First-principles data

hexagonal BN (P$\bar{6}$m2, No. 187), -1.5% uniaxial deformation along [1$\bar{1}$00]; r2SCAN+rVV10; a-axis lattice constant 2.474 Å; volumetric mass density 2.368 g/cm³; average distance from each atom to its closest neighbor 1.428 Å; d$_{min}$(B–first shell) 1.428 Å; maximum distance from B to its first-shell neighbors 1.439 Å; average strain perpendicular to the loading direction 0.152 %; vs experimental value: unstrained BN (hexagonal B12): density 2.25 g/cm³ (X-ray density); unstrained BN (α-BN, graphite type, P-6m2): a = 2.504, c = 6.674 Å
Ba4MnZn3Ge4 (I-42m); PET-OMat-S (machine-learned potential); bulk modulus 33 GPa
orthorhombic SnCuAg$_{2}$S$_{4}$ (Fmm2, No. 42); PBEsol; theoretical energy band gap 0.0 eV
NaSr₂AsO (P4/mmm); r2SCAN+rVV10; direction-averaged hole mass m$_{h}$ (harmonic mean) 0.223 m₀
rhombohedral SnRb$_{2}$TeO$_{6}$ (R3, No. 146); r2SCAN; lowest ω$_{opt}$(Γ) (< 0 if imaginary) 95.49 cm⁻¹; direction-averaged optical dielectric constant 3.056; mean long-wavelength refractive index 1.748; signed birefringence (n$_{ε}$ − n$_{ω}$) -0.138
trigonal MoW$_{2}$Ta$_{2}$N$_{5}$ (P3m1, No. 156), +2.4% uniaxial deformation along [0001]; HSE06; DOS near E$_{F}$ (about ±0.2 eV) 0.360 states/eV per atom; E$_{strain}$ 10.66 meV atom⁻¹; uniaxial stress (+ tensile, − compressive) 14.18 GPa
TiNiAl2 (P4/mmm); LDA; in-plane ρλ product 11.24 10⁻¹⁶ Ω m²; out-of-plane (c-axis) ρλ product 13.68 10⁻¹⁶ Ω m²
orthorhombic ordered Al$_{0.5}$In$_{0.5}$P (Pmn2$_{1}$, No. 31); evGW@r2SCAN; theoretical minimum direct energy gap 2.566 eV; vs experimental value: Al0.5In0.5P (zincblende random alloy, F-43m): smallest direct gap 2.6 eV (film, low-temperature optical absorption)
cubic LuBa$_{2}$PO$_{6}$ (Fm$\bar{3}$m, No. 225), biaxial ε$_{∥}$ = -0.8%, (001) plane; r2SCAN; static ε$_{r}$ 20
rhombohedral Ti$_{5}$W (R32, No. 155), in the unit cell of WAl$_{5}$; EAM (force field) (remark: doubtful: it relaxed to a cell whose proportions differ from the given one's by over 8%; without LO-TO splitting); ω$_{max}$(Γ) 292 cm⁻¹
HfSnS2Te2 (P3m1); HSE06+D3(BJ); lowest ω$_{opt}$(Γ) (< 0 if imaginary) 22.62 cm⁻¹
tetragonal AlZn$_{2}$MgCa (I$\bar{4}$m2, No. 119), biaxial ε$_{∥}$ = +1.5%, (001) plane; PET-OMat-S (machine-learned potential) (remark: without LO-TO splitting); ω$_{max}$(Γ) 256 cm⁻¹
tetragonal Ni$_{8}$Co (I4/mmm, No. 139); PBEsol; stiffness matrix element C13 186.5 GPa; stiffness matrix element C33 326.6 GPa; stiffness matrix element C44 159.0 GPa; maximum atom-resolved spin moment 1.808 μB; Hill-averaged Poisson ratio 0.289; longitudinal wave speed c$_{L}$ in a polycrystal 6.410 km/s
hexagonal Zr$_{2}$S (P6$_{3}$/mmc, No. 194), +0.75% uniaxial deformation along [0001]; GFN1-xTB (tight binding); mean atomic volume 25 Å³ per atom
tetragonal Al$_{4}$PtSi (P4/mmm, No. 123); PBEsol; mean atomic volume 17 Å³ per atom
trigonal Al$_{6}$NP$_{5}$ (P3m1, No. 156); PET-MAD-S 1.6 (machine-learned potential); stiffness matrix element C44 45.93 GPa; Hill-averaged Poisson ratio 0.282; H$_{V}$ (empirical estimate) 6.979 GPa; longitudinal wave speed c$_{L}$ in a polycrystal 7.897 km/s; transverse elastic wave velocity in the polycrystal 4.350 km/s; Debye temperature from elastic constants 543.4 K
tetragonal NbTiSb (I4mm, No. 107); PBEsol+DMFT; largest persistent d-electron local moment in the paramagnet 0.121 μB; largest instantaneous d-shell moment m$_{inst}$ 1.768 μB; quasi-particle mass in units of the bare band mass 1.163
trigonal La$_{2}$BaO$_{3}$ (P$\bar{3}$m1, No. 164); AM05; heat of formation -2.8 eV/atom
hexagonal GaMg$_{2}$ (P$\bar{6}$2m, No. 189); TM; mean atomic volume 19 Å³ per atom; vs experimental value: GaMg2 (P-62c): volume 20.15 Å³/atom (diffraction)
VZrTa2Ge2 (I4mm); PET-MAD-S 1.6 (machine-learned potential); mean atomic volume 17 Å³ per atom
TlIn3H4Se4 (P1), on the lattice of TlIn3H4S4; MACE-MPA-0+D3(BJ) (machine-learned potential); lowest ω$_{opt}$(Γ) (< 0 if imaginary) 32.46 cm⁻¹
tetragonal ZnPt$_{2}$Au (I$\bar{4}$m2, No. 119); BLYP; theoretical energy band gap 0.0 eV
KInGe2O6 (C2/c); MACE-MPA-0 (machine-learned potential); heat of formation -1.9 eV/atom
CsCl-type AlRh, -2% uniaxial deformation along [110]; PET-OMat-S (machine-learned potential); E$_{strain}$ 4.178 meV atom⁻¹; uniaxial stress (+ tensile, − compressive) -4.873 GPa
cubic SnZnF$_{6}$ (Fm$\bar{3}$m, No. 225); LDA; bulk modulus 107 GPa
rhombohedral YLiS$_{2}$ (R$\bar{3}$m, No. 166); PET-OMAD-S (machine-learned potential); average κ$_{L}$ at 300 K 3.287 W/(m K); phonon thermal conductivity κ$_{ph}$ in the plane normal to c at 300 K 4.129 W/(m K); κ$_{ph}$ ∥ c at 300 K 1.602 W/(m K); directionally averaged lattice thermal conductivity at 300 K without isotope scattering 3.296 W/(m K)
Ti6PdPt (Pm-3); optB86b-vdW; DOS near E$_{F}$ (about ±0.4 eV) 1.300 states/eV per atom; ω$_{max}$(Γ) of the simulation cell 301.8 cm⁻¹; ΔE$_{mix}$ vs. Pm$\bar{3}$n Ti$_{3}$Pt and Pm$\bar{3}$n Ti$_{3}$Pd 1.973 meV atom⁻¹
Sn3O4 (P21/c), +1% uniaxial strain along [001]; r2SCAN+rVV10; lowest ω$_{opt}$(Γ) (< 0 if imaginary) 77.83 cm⁻¹
CdI2-type VI2 (P-3m1), +3% uniaxial strain along [1-100], other dimensions held; DD-RSH-CAM; net spin moment 1.0 μ_B/atom
cubic Zn$_{3}$V (Fm$\bar{3}$m, No. 225); LDA; theoretical energy band gap 0.0 eV
cubic AlPdZrMg (F$\bar{4}$3m, No. 216); r2SCAN; mean atomic volume 18 Å³ per atom
PtZrSe3Te (P3m1); rVV10; bulk modulus 40 GPa